Simulation summary

Y₃Ni₂Au (space group P4/mmm, No. 123), on the lattice of Y3Ni2Cu by PET-OMat-S (machine-learned potential) → lowest q = 0 optical phonon frequency ν_opt (minus sign if imaginary) 53.53 cm⁻¹
HgMg3S2Se2 (space group Pmm2) by evGW@r²SCAN → calculated min. direct gap 3.054 eV
L12 Ni₃Mn (space group Pm-3m, No. 221) by DFT (PBEsol) → net magnetization 1.13 μB/atom [expt.: saturation moment per atom 1.1 μB (Cu3Au type, 0 K, ordered)]
scheelite-type YVO4 (space group I41/a) by r2SCAN meta-GGA (remark: without LO-TO splitting) → highest optical phonon frequency at Γ 847 cm⁻¹ [expt.: highest zone-centre phonon 829 cm⁻¹ (Raman)]